Simulation summary

r2SCAN+U predicts that CdMn3O4 in I-42m has a mean atomic volume of 14.0 Å³/atom. vdW-DF3-opt2 gives NbMoO3Br5 in P1, no. 1 (spin polarization neglected) a mean atomic volume of 25.2 Å³/atom. r2SCAN+U gives K2CoO3 in Cmme, no. 67 a mean atomic volume of 18.2 Å³/atom. r2SCAN meta-GGA gives CsKAuP in Ama2 a mean atomic volume of 32.1 Å³/atom. r2SCAN meta-GGA gives LaPtSb in P6_3/mmc, no. 194 a mean atomic volume of 25.6 Å³/atom. r2SCAN+rVV10 predicts that CaU3Sb2Te3 in P6_3/mcm, no. 193 has a mean atomic volume of 28.3 Å³/atom. In experiments on PtB (P63/mmc), the volume is 9.91 Å³/atom (diffraction). DFT (PBE) gives platinum monoboride in I4/mmm, no. 139 a mean atomic volume of 13.9 Å³/atom. HSEsol predicts that Cs2SiS3 in C2/m has a mean atomic volume of 32.5 Å³/atom. r2SCAN meta-GGA gives full-Heusler Co2ZrGa a mean atomic volume of 13.9 Å³/atom. r2SCAN meta-GGA predicts that Be6B2Se9 in P31m, no. 157 has a mean atomic volume of 17.3 Å³/atom. r2SCAN+rVV10 gives Mg(OH)2·3H2O in Cc, no. 9 a mean atomic volume of 7.1 Å³/atom. r2SCAN+rVV10 gives K3Ag3F13 in P1, no. 1 a mean atomic volume of 15.5 Å³/atom. Experiment gives AgAlTe2 (I-42d) a volume of 29.31 Å³/atom (diffraction). HSE06 hybrid DFT predicts that AgAlTe2 in I-42d has a mean atomic volume of 30.8 Å³/atom. r2SCAN+rVV10 predicts that Cs2KGaBr6 in Fm-3m, no. 225 has a mean atomic volume of 35.0 Å³/atom. r2SCAN+rVV10 gives ordered Cs3LaI3.5Br2.5 in P1, no. 1 a mean atomic volume of 44.3 Å³/atom. r2SCAN meta-GGA predicts that Ba2TaO3N in Immm, no. 71 has a mean atomic volume of 16.2 Å³/atom. r2SCAN+rVV10 predicts that Cs2NiSnCl6 in R-3m, no. 166 has a mean atomic volume of 29.0 Å³/atom. r2SCAN meta-GGA predicts that Ba2PaTiO6 in Fm-3m has a mean atomic volume of 15.1 Å³/atom. DFT (PBE) predicts that FeCr3S6 in R-3, no. 148 has a mean atomic volume of 15.9 Å³/atom. r2SCAN meta-GGA predicts that BaAuGe3 in I4mm, no. 107 has a mean atomic volume of 22.8 Å³/atom. r2SCAN meta-GGA gives Mn4OF6 in P42/nmc a mean atomic volume of 11.9 Å³/atom. r2SCAN meta-GGA gives MnFeBO4 in Pnma a mean atomic volume of 9.6 Å³/atom. r2SCAN meta-GGA gives Y3Ge3Si2 in P-62m a mean atomic volume of 20.9 Å³/atom. DFT (PBE) gives Rb2CdO2 in Pbcn, no. 60 a mean atomic volume of 22.2 Å³/atom.